DFT results

Compound & Space group & Case & Theory & Result & experiment \\
\hline
SnGe$_2$Se$_3$ & Cm & +4.5% shear strain between [001] and [010] & HSEsol & theoretical smallest direct gap 0.391 eV & - \\
ordered In$_{0.5}$Al$_{0.5}$Sb & P-4m2 & - & GGA-PBE & theoretical band gap 0.33 eV & - \\
ordered HgSe$_{0.75}$Te$_{0.25}$ & Pmm2 & - & Stillinger-Weber (force field) & bulk modulus 49 GPa & - \\
B2 nickel monosilicide & - & - & SevenNet-l3i5 (machine-learned potential) & volume 11.3 Å³ per atom & NiSi (Pnma): volume = 12.09 Å³/atom (diffraction) \\